DFT results

Crystal  Space group  System  Theory  Remark  Result  measured
Ag3CuTa8F48  P-1, no. 2  -  r²SCAN+D4  the magnetic order is undecided  largest atomic moment 0.80 μB; magnetisation 0.05 T  -
CsCuZrSe3(1 3 0)  Cmcm, no. 63  -  r²SCAN  -  surface energy 0.32 J/m2  -
chalcopyrite CdSiAs2  I-42d  -  evGW0  -  theoretical band gap 1.61 eV  band gap 1.55 eV (chalcopyrite)
CsCl-type RhGa  -  -  RPA on RPBE's orbitals, for r²SCAN+rVV10's lowest face  -  surface energy by the RPA 1.56 J/m²  -
YZrRu2  P4/mmm, no. 123  dilute-limit Hg incorporation  r²SCAN  -  heat of solution of Hg 0.06 eV; heat of solution of Hg at saturation 1.10 eV; change of volume by one atom of Hg 9.5 Å³  -
Tl2S3 (thallium(III) sulfide)  R-3m, no. 166  -  r²SCAN+rVV10  -  barrier to sliding 4.47 meV/Å²  -
CaAg16Cd7Si8S32(2 0 -1)  Cm, no. 8  -  r²SCAN  -  surface energy 0.45 J/m2  -
Ni32B23As  Pm, no. 6  non-spin-polarized  r²SCAN  -  volume 8.4 Å³/atom  -
AlSb  F-43m  (110) surface  r²SCAN+rVV10  -  semilocal electron affinity 3.63 eV; semilocal ionisation energy 5.02 eV  electron affinity 3.65 eV (single crystal, (110) face, photoelectric threshold minus gap), ionisation energy 5.22 eV ((110) face)
Ge (germanium)  -  -  r²SCAN+rVV10  -  bulk modulus 74 GPa  bulk modulus 75 GPa (4-coordinated)
Cu7MgIn8Te16(1 0 0)  I-4, no. 82  -  r²SCAN  -  surface energy 0.31 J/m2  -
Na2HgO2  I4/mmm, no. 139  -  r²SCAN  -  shear modulus 25 GPa; Young's modulus 64 GPa  -